| Crystal | Space group | Case | Method | Result | experiment |
|---|---|---|---|---|---|
| Fe₂O₃ | C2/m | - | HSE | HSE06 band gap 3.16 eV | Fe2O3 (α): band gap = 2.2 eV (n-type) |
| Mg₂Rh₃Y | P4/mmm | - | r²SCAN | calculated density 7.49 g/cm^3; E_coh 4.58 eV per atom; DOS at EF 0.41 per eV per atom | - |
| AlClO | Pmmn | - | HSE06+D3 | volume 14.4 Å^3/atom | volume = 16.71 Å³/atom (diffraction) |
| Li₂Mn₂OS₂ | I4/mmm | - | r²SCAN | calculated density 3.22 g/cm^3; decomposition energy (negative if stable) 73 meV per atom; E_coh 4.06 eV per atom | - |
| AuMnSe₄ | P2/m | - | r²SCAN | calculated density 6.76 g/cm^3; decomposition energy (negative if stable) 31 meV per atom; E_coh 3.14 eV per atom; DOS at EF 0.23 per eV per atom | - |
| 1T-PtTe₂ | - | - | r2SCAN+D4 | formation energy per atom -0.43 eV per atom | formation enthalpy = -14 kcal/mol (298 K) |
| TaNbNi4 | P4/mmm | - | r²SCAN | calculated density 10.87 g/cm^3; decomposition energy (negative if stable) 27 meV per atom; E_coh 5.77 eV per atom; DOS at EF 0.43 per eV per atom | - |
| As₃SbSe₆ | P2₁ | - | DFT-LDA | volume 23.5 Å^3/atom | - |
| H₈N₂S₄ | I-42d | - | r2SCAN+rVV10 | calculated density 1.47 g/cm^3; decomposition energy (negative if stable) 7 meV per atom; E_coh 3.19 eV per atom | - |
| As₂Co₂Th | P4/nmm | no spin | r²SCAN | computed band-gap energy 0.00 eV | - |
| Ag₂GeLi | Fm-3m | - | GGA-PBE | magnetic moment 0.00 μ_B/atom | - |
| MnFeGaS4 | I-4 | transition: Curie | r2SCAN linear response | mean-field TC from linear-response exchange parameters 889 K; Weiss constant θ from linear-response Jij -967 K; spin-wave bandwidth (linear response) 109 meV | - |
| Ba₃GaHSn₅ | P3m1 | - | r²SCAN | magnetic moment 0.00 μ_B/atom | - |
| BiCaLi | P-62m | - | GGA-PBE | magnetic moment 0.00 μ_B/atom | - |
| Al₂SiTm₅ | Cmcm | - | r²SCAN | volume 24.9 Å^3/atom | - |
| FeO₂Rb | Ima2 | - | r2SCAN+U | volume 17.1 Å^3/atom | FeO2Rb (Pbca): volume = 16.86 Å³/atom (298 K, diffraction) |
| 1:2 ordered perovskite Ba₃CaO₉Ta₂ | - | - | HSE | computed smallest valence-to-conduction band separation at the same k-point 5.02 eV | - |
| LaReSi | P4/nmm | no spin | GGA-PBE | volume 21.6 Å^3/atom | - |
| MoO₅V | Ama2 | - | r²SCAN | calculated density 2.62 g/cm^3; decomposition energy (negative if stable) 60 meV per atom; E_coh 5.76 eV per atom | - |
| Cs2ZrF6 | P-3m1 | - | r2SCANh | computed smallest valence-to-conduction band separation at the same k-point 8.86 eV; calculated density 4.44 g/cm^3; decomposition energy (negative if stable) -34 meV per atom | - |
| FeH(OH)F₂·H₂O | Cm | - | r2SCAN+rVV10 | magnetic moment 0.00 μ_B/atom | - |
| As2O3 | Fmm2 | - | r2SCAN+D4 | computed band-gap energy 3.60 eV | As2O3 (phase not stated): band gap = 4.0 eV (approximate value) |
| K₂O₂Pd | Immm | - | r²SCAN | formation energy per atom -1.19 eV per atom | - |
| Cs₃K₂NaSb₂ | Pmc2₁ | - | GGA-PBE | calculated density 3.21 g/cm^3; decomposition energy (negative if stable) 8 meV per atom; E_coh 1.70 eV per atom | - |